When Ag1 Al1 Te2 in R3m, No. 160 (on the lattice of AgGaTe2) is calculated with r2SCAN meta-GGA, the theoretical bandgap is 0.00 eV. When unstrained Ag1 Al1 Te2 (chalcopyrite, I-42d) is measured, the band gap is 2.27 eV (direct).
When C4 Hf1 W1 Zr2 in Cm, No. 8 is calculated with rev-vdW-DF2, the theoretical bandgap is 0.00 eV.
We ran PBE0@PBE on ordered Ge0.5Si2.5N4 in I-4, No. 82 and found that its theoretical bandgap is 5.89 eV.
We ran DFT (PBEsol) on Bi1 Cu1 O1 Se1 in P4/nmm, No. 129 (remark: doubtful: the gap is so narrow that the bands may be crossed or inverted) and found that its theoretical bandgap is 0.13 eV. When it is measured, the band gap is 0.8 eV (tetragonal ZrCuSiAs type, powder, 300 K, UV-Vis diffuse reflectance).
When PtCu3Al8 in C222 (-1.5% biaxial strain in the (001) plane) is calculated with DFT (PBEsol), the theoretical bandgap is 0.00 eV.
We ran DFT-LDA on Cu2ClBr in P3m1 and found that its theoretical bandgap is 0.27 eV.
When AlGaSb2 in P-4m2 is calculated with DFT-LDA, the theoretical bandgap is 0.17 eV.
When Sr2AlNbO6 in P4/mmm (-1% biaxial strain in the (100) plane) is calculated with B3LYP, the theoretical bandgap is 2.11 eV.
We ran HSE06@PBE on Al2 B1 N3 in Immm, No. 71 and found that its theoretical bandgap is 3.55 eV.
When CaCuP in P63/mmc (-1% biaxial strain in the (0001) plane) is calculated with r2SCAN meta-GGA, the theoretical bandgap is 0.00 eV. When CaCuP (hexagonal, planar Cu-P sheets, P63/mmc) is measured, the optical gap is 2.5 eV (film, optical transmission and reflection).
We ran PBEsol+SOC on a sheet of S1 Se1 Sn1 (+6% biaxial strain in its plane) and found that its theoretical bandgap is 1.06 eV.
We ran r2SCAN+rVV10 on Cd2HgTe3 in C222 (+2% biaxial strain in the (001) plane) and found that its theoretical bandgap is 0.30 eV.
When ordered Mg0.5Cd0.5Te in P3m1, No. 156 is calculated with DFT (PBEsol), the theoretical bandgap is 1.23 eV.
When Be1 Mg1 Se2 in R-3m, No. 166 is calculated with vdW-DF-cx (remark: doubtful: the cell isn't fully relaxed), the theoretical bandgap is 1.38 eV.
When Al2 As3 Ga4 P3 in Cm, No. 8 is calculated with mBJ, the theoretical bandgap is 1.84 eV.
We ran RPBE+D3 on RbNaBi2O4 in C2 and found that its theoretical bandgap is 2.22 eV.
We ran DFT (PBE) on Ge1 S1 in F-43m, No. 216 (remark: doubtful: so small a gap may close between the k-points) and found that its theoretical bandgap is 0.09 eV. As measured, Ge1 S1 (Pnma) has a band gap of 1.8 eV (300 K).
We ran PBEsol+SOC on β-CsCl (-1% biaxial strain in the (001) plane) and found that its theoretical bandgap is 4.86 eV. In the lab, unstrained CsCl (Pm-3m) shows a band gap of 8.1 eV.
When SnSiGe2 in Pm (+2% uniaxial strain along [001], other dimensions held) is calculated with DFT-LDA, the theoretical bandgap is 0.00 eV.
When cubic BaTiO3 in Pm-3m, No. 221 (+2% uniaxial strain along [001], other dimensions held) is calculated with DFT (PBE), the theoretical bandgap is 1.68 eV. As measured, unstrained BaTiO3 (Pm-3m) has a band gap of 3.41 eV (thermal gap from high-temperature equilibrium conductivity (above 600 C), conductivity minimum vs PO2).
We ran HSE06@PBE on Al1 In1 O3 in P63/mmc, No. 194 (+1% biaxial strain in the (0001) plane, other dimensions held) and found that its theoretical bandgap is 3.82 eV.
We ran r2SCAN+rVV10 on Bi1 Nb1 O6 Sr2 in P4/mmm, No. 123 and found that its theoretical bandgap is 0.00 eV.
When ordered In0.25Ga0.75P in R3m, No. 160 is calculated with DFT (PBE), the theoretical bandgap is 0.87 eV.
We ran DFT (PBE) on L10 TiGa in P4/mmm, No. 123 (+2.4% biaxial strain in the (001) plane, other dimensions held) and found that its theoretical bandgap is 0.00 eV.